DFT results

Fe₂CoPt₂Ir₃ (space group Pmm2) by PET-OMat-S (machine-learned potential) -> incompressibility 87 GPa
ordered Ga₀.₇₅Al₀.₂₅As (space group Cm), uniaxial strain ε = +1.5% along [001] by DFT-PBEsol -> distance from Ga to its farthest first-shell neighbor 2.481 Å, average Poisson strain -0.421 %
SrAl₂PbO₆ (space group P4/mmm) by DFT (LDA) -> D(E) averaged from about 0.2 eV below to about 0.2 eV above E_F 0.567 states/eV per atom
zinc-blende SiC, (111) in-plane biaxial strain of +2% by PET-OMat-S (machine-learned potential) -> volume per atom 10.9 A^3/atom; vs expt.: unstrained SiC (F-43m): volume = 10.35 Å³/atom (diffraction)